crystal & symmetry & system & theory & cell volume per atom [Å³/atom] & observed \\
\hline
titanium dioxide(B) & C2/m, no. 12 & +2.4% uniaxial strain along [010] & GGA-PBE & 12 & unstrained TiO2 (P42/mnm): volume = 10.41 Å³/atom (diffraction) \\
WMoN2 & Pmm2 & -0.5% biaxial strain in the (010) plane & PET-OMAD-S (machine-learned potential) & 10 & - \\
Li2La2Ti3O10 & I4/mmm & at 12 GPa & PET-OMAD-S+D3(BJ) (machine-learned potential) & 10 & - \\
α-gallium oxide & R$\bar{3}$c, no. 167 & -2% uniaxial strain along [0001] & PET-OMAD-S (machine-learned potential) & 10 & unstrained Ga2O3 (C2/m): volume = 10.44 Å³/atom (273 K, diffraction) \\
Sc2PbHfO6 & R-3 & at 3 GPa & PET-OMAD-S+D3(BJ) (machine-learned potential) & 14 & - \\
rhombohedral HgIn & R$\bar{3}$m, no. 166 & +1.2% biaxial strain in the (0001) plane & PET-OMAD-S (machine-learned potential) & 25 & unstrained HgIn (R-3m): volume = 24.34 Å³/atom (diffraction) \\
orthorhombic V$_{2}$RuCoSi$_{2}$ & Pmn2$_{1}$, no. 31 & - & WC & 13 & - \\
NbVNi6 & C2/m & +2% uniaxial strain along [001] & vdW-DF-C09 & 11 & - \\
monoclinic GeSi$_{2}$N$_{4}$ & Pm, no. 6 & - & SevenNet-0 (machine-learned potential) & 11 & - \\
WSSe & P-6m2 & at 4.5 GPa & GFN1-xTB (tight binding) & 17 & - \\
cubic PtLiSi & F$\bar{4}$3m, no. 216 & +2% biaxial strain in the (001) plane & GGA-PBEsol & 15 & - \\
orthorhombic In$_{3}$Ga$_{2}$P$_{3}$As$_{2}$ & Imm2, no. 44 & -0.5% biaxial strain in the (001) plane & SevenNet-l3i5 (machine-learned potential) & 25 & - \\
tetragonal NaCuF$_{2}$ & P4/mmm, no. 123 & - & SevenNet-l3i5 (machine-learned potential) & 12 & - \\
rhombohedral In$_{2}$Ga$_{2}$P$_{3}$As & R3m, no. 160 & -3% biaxial strain in the (0001) plane & RPBE & 24 & - \\
monoclinic MnZnTe$_{2}$ & Cm, no. 8 & +1.5% biaxial strain in the (010) plane & MACE-MPA-0 (machine-learned potential) & 32 & - \\
monoclinic AlBP$_{2}$ & C2/m, no. 12 & at 4 GPa & optB88-vdW & 14 & - \\
CsCl-type HgMn & - & +1% uniaxial strain along [001] & PET-OMat-S (machine-learned potential) & 18 & unstrained HgMn (Pm-3m): volume = 18.38 Å³/atom (diffraction) \\
monoclinic Cd$_{3}$ZnS$_{2}$Se$_{2}$ & Pm, no. 6 & +0.75% uniaxial strain along [010] & Stillinger-Weber (force field) & 25 & - \\
Mg2CdZn2O5 & R3m & R3m order with 20% unlike pairs & SevenNet-l3i5 (machine-learned potential) & 13 & - \\
rhombohedral K$_{2}$ClBr & R$\bar{3}$m, no. 166 & -1% biaxial strain in the (0001) plane & vdW-DF2 & 35 & - \\
monoclinic HZO & Pc, no. 7 & -2% uniaxial strain along [010] & AM05 & 11 & - \\
Nb5MoC3B3 & P3m1 & at 5 GPa & PET-OMAD-S (machine-learned potential) & 11 & - \\
W4CoAl7 & Imm2 & - & GGA-PBE & 15 & - \\
monoclinic InGa$_{2}$AlP$_{4}$ & Pm, no. 6 & - & GGA-PBE & 22 & - \\